DFT-PBEsol gives ZnSnPF (P4/mmm) a single-crystal elastic constant C33 of 227.8 GPa, a single-crystal elastic constant C44 of 16.73 GPa, a ν_VRH of 0.333, a longitudinal wave speed cL in a polycrystal of 4.423 km s⁻¹, a vt (polycrystal) of 2.212 km s⁻¹ and a Debye temperature ΘD from the average sound velocity of 281.3 K.
PBEsol+D3(BJ) gives Al2SbP (Ima2) (remark: doubtful: it includes the strain energy of another functional's geometry) an E_form of -0.20 eV atom⁻¹.
DFT-PBEsol gives HfTi (Pmm2) (uniaxial [100] strain of -1%) a mean atomic volume of 19.0 Å3/atom.
SevenNet-l3i5 (machine-learned potential) predicts that Au3Pd (C2/m) has a mean atomic volume of 17.4 Å3/atom.
DFT-PBE predicts that Al2AsSb (P3m1) has an E_form of -0.29 eV atom⁻¹.
PET-OMAD-S (machine-learned potential) predicts that Ti3ZrSi3Ge (Pm) has an E_form of -0.84 eV atom⁻¹.
HSE06@PBE gives CaGaGeH (P3m1) a calculated energy band gap of 0.98 eV.
HSEsol predicts that Zn2MgS2Se (P3m1) has a calculated energy band gap of 2.84 eV.
DFT-PBE predicts that SnSi4Ge5 (I-4m2) (biaxially strained by +1.5% in the (001) plane) (remark: doubtful: the gap is so narrow that the bands may be inverted) has a harmonic mean of the directional hole effective masses of 0.078 m₀.
DFT-PBEsol predicts that Ga5AlP3As3 (Pmm2) has a lowest zone-centre optic mode frequency (negative when imaginary) of 58.32 cm⁻¹.
AM05 predicts that AlCuCoW (P4mm) (uniaxial [100] strain of +2%) has an electronic density of states near the Fermi level (within about 0.2 eV) of 0.557 states/eV per atom and an avg. Fermi velocity vF of 3.603 10⁵ m/s.
DFT-PBE predicts that Al6Cu3Ni (P3m1) has a magnetic moment of 0.00 μB/atom.
DFT-PBE gives MgHgPtGd (F-43m) (pressurized to 1.5 GPa) a magnetic moment of 1.78 μB/atom.
GW (G0W0 from PBE) predicts that LiCl (I4/mmm) has a calculated min. direct gap of 8.594 eV. Experiment gives LiCl (Fm-3m) a band gap of 9.4 eV.
DFT-r2SCAN gives a nanosheet of InP a calculated energy band gap of 0.00 eV.
PBE0@PBE gives AuAsP2O7 (C2) a calculated min. direct gap of 4.791 eV.